Computed values

formula	space group	case	method	remark	result	observed
SrPtGa<sub>3</sub>	Cmcm	-	DFT-r2SCAN	-	N(E) within ~0.2 eV of E<sub>F</sub> 0.283 states/eV per atom	-
ordered Mg<sub>0.5</sub>Zn<sub>0.5</sub>S<sub>0.875</sub>Se<sub>0.125</sub>	Pm	neutral V<sub>Zn</sub> center (site 4 of 4), 32-atom cell	DFT-r2SCAN	-	theoretical largest eigenvalue gap in the neighborhood of the Fermi level 2.160 eV; theoretical highest occupied to lowest unoccupied eigenvalue gap 0.212 eV	-
YRhBi<sub>2</sub>	C2/m	-	DFT-HSE06	-	theoretical energy gap 0.00 eV	-
ordered Ga<sub>0.4</sub>Al<sub>0.6</sub>P<sub>0.2</sub>As<sub>0.8</sub>	Imm2	-	mBEEF	-	m<sub>h</sub>* (harmonic average over directions) 0.238 m_0	-
MgZr<sub>3</sub>Pt<sub>2</sub>PdAl<sub>2</sub>	Cm	neutral V<sub>Al</sub> center, 27-atom cell	r2SCAN+SOC	-	N(E) within ~0.4 eV of E<sub>F</sub> 0.575 states/eV per atom	-
ordered Cd<sub>0.625</sub>Hg<sub>0.375</sub>Te	P-4	neutral V<sub>Cd</sub> center (site 2 of 4), 32-atom cell	DFT-HSE06	-	theoretical largest eigenvalue gap in the neighborhood of the Fermi level 0.935 eV; theoretical highest occupied to lowest unoccupied eigenvalue gap 0.000 eV	-
Pb<sub>2</sub>AuI<sub>7</sub>	P-1	(100)-oriented surface, 4.3 Å film	DFT-HSE06	-	electron affinity (EA) 4.98 eV	-
MnNiP	P4/nmm	(100)-oriented surface, 8.4 Å film	MS-B86bl	-	net magnetization 1.14 μB per atom	-
SrZnO<sub>2</sub>	Cmcm	-	WC	-	enthalpy of formation -2.29 eV per atom	-
Ru<sub>3</sub>PtAl<sub>4</sub>	R-3m	-	DFT-r2SCAN	-	enthalpy of formation -0.91 eV per atom	-
Nb<sub>4</sub>Sn<sub>3</sub>	I4/mmm	Al<sub>Sn</sub> center (14-fold site), 1 in 15	DFT-HSE06	doubtful	energy of substitution -0.35 eV	-
Tl7InTe4	P3m1	-	PET-OMAD-S (machine-learned potential)	-	transverse wave speed c<sub>T</sub> in a polycrystalline solid 1.112 km s⁻¹; Debye temperature (elastic) 115.2 K	-
Ni8SnAs2	P-1	(001) surface, 18.0 Å film	HSE12s	-	N(E) within ~0.2 eV of E<sub>F</sub> 0.400 states/eV per atom	-
WRh7	Fm-3m	-	DFT-r2SCAN	-	a-axis lattice constant 7.645 Å	-
ordered Zr<sub>2.5</sub>Ti<sub>1.5</sub>AuAg	Imm2	-	DFT-PBEsol	-	mean atomic volume 19.1 Å³ per atom	-
rock-salt ZrN	Fm-3m	V substituting for Zr, 12.5% V	DFT-r2SCAN	-	a-axis lattice constant 4.553 Å; mean distance between the dopant and its 6 nearest neighbours 2.256 Å; volume change per atom -2.275 %	-
Y<sub>2</sub>Co<sub>3</sub>ZnGe<sub>4</sub>	C222	-	DFT-PBEsol	-	N(E) within ~0.4 eV of E<sub>F</sub> 0.710 states/eV per atom; spin polarization near the Fermi level -10.44 %; maximum spin magnetic moment on a single atom 0.539 μB	-
Rh<sub>4</sub>CoAl<sub>5</sub>	P4/mmm	(110)-oriented surface, 8.3 Å film	PBEsol+DMFT	-	maximum dynamically screened moment of a d shell in the paramagnetic state 0.374 μB; largest instantaneous d-shell moment m<sub>inst</sub> 1.420 μB; mass enhancement m*/m 1.276	-
CuSe2	P63/mmc	(10-10) surface, 9.8 Å film	SCAN+rVV10	-	N(E) within ~0.2 eV of E<sub>F</sub> 0.550 states/eV per atom	-
LaCu<sub>2</sub>Zn<sub>2</sub>	I4/mmm	neutral V<sub>Zn</sub> center, 25-atom cell	DFT-r2SCAN	-	mean radial shift ⟨Δr⟩ of the defect's first neighbours (negative if inward) -0.052 Å; largest displacement of a host atom 0.271 Å	-
MnFe<sub>3</sub>Co<sub>3</sub>	R3m	-	MACE-MPA-0 (machine-learned potential)	-	bulk elastic modulus 127 GPa	-
ordered Cd<sub>0.75</sub>Zn<sub>0.25</sub>Se	P-43m	In<sub>Zn</sub> center, 1 in 4	DFT (LDA)	doubtful: it includes the strain energy of another functional's geometry	energy of substitution 0.90 eV	-
Pt4AuZn3	Fmmm	-	SevenNet-l3i5 (machine-learned potential)	-	mean atomic volume 15.2 Å³ per atom	-
Hf<sub>3</sub>Ti<sub>2</sub>VN<sub>6</sub>	P3m1	neutral v<sub>N</sub> center (site 4 of 6), 48-atom cell	DFT-PBEsol	-	spin polarization near the Fermi level 1.33 %; net μ<sub>spin</sub> per cell 0.339 μB; maximum spin magnetic moment on a single atom 0.598 μB	-
SrMgSn	Pnma	-	PET-OMAD-S (machine-learned potential)	-	mean atomic volume 28.7 Å³ per atom	volume 29.35 Å³/atom (diffraction)
L12 Pt<sub>3</sub>Al	-	(311)-oriented surface, 3.5 Å film	DFT-PBEsol	doubtful: the cells may differ in a second way, such as a distortion that only some of them made, so their differences needn't come from the stated change	vacuum work function 5.22 eV	-
Po	Pm-3m	(311) surface, 5.0 Å film	r2SCAN+D3(BJ)	-	N(E) within ~0.2 eV of E<sub>F</sub> 0.655 states/eV per atom	-
ordered In<sub>0.25</sub>Ga<sub>0.5</sub>Al<sub>0.25</sub>Sb	P-42m	Sn<sub>Ga</sub> center, 1 in 8	MACE-MPA-0 (machine-learned potential)	-	energy of substitution 0.52 eV	-
Cs2SnCl4Br2	I4/mmm	(100) surface, 15.0 Å film	N12	-	theoretical lowest direct band-gap energy E<sub>dir</sub> 2.313 eV	-
UAu<sub>2</sub>Al<sub>2</sub>	Cmme	-	DFT-HSE06	not the ground state	N(E) within ~0.4 eV of E<sub>F</sub> 0.469 states/eV per atom; spin polarization near the Fermi level 13.09 %; maximum spin magnetic moment on a single atom 2.798 μB	-
Cd2PbGeP4	I-4	-	DFT-PBEsol	-	mean atomic volume 24.2 Å³ per atom	-
Ca2CrNbO6	P21/c	(010) surface, 11.0 Å film	DFT-HSE06	not the ground state	average nearest-neighbor distance 1.989 Å; geometric slab thickness excluding atomic radii 10.16 Å; separation of the closest pair of atoms 1.797 Å	-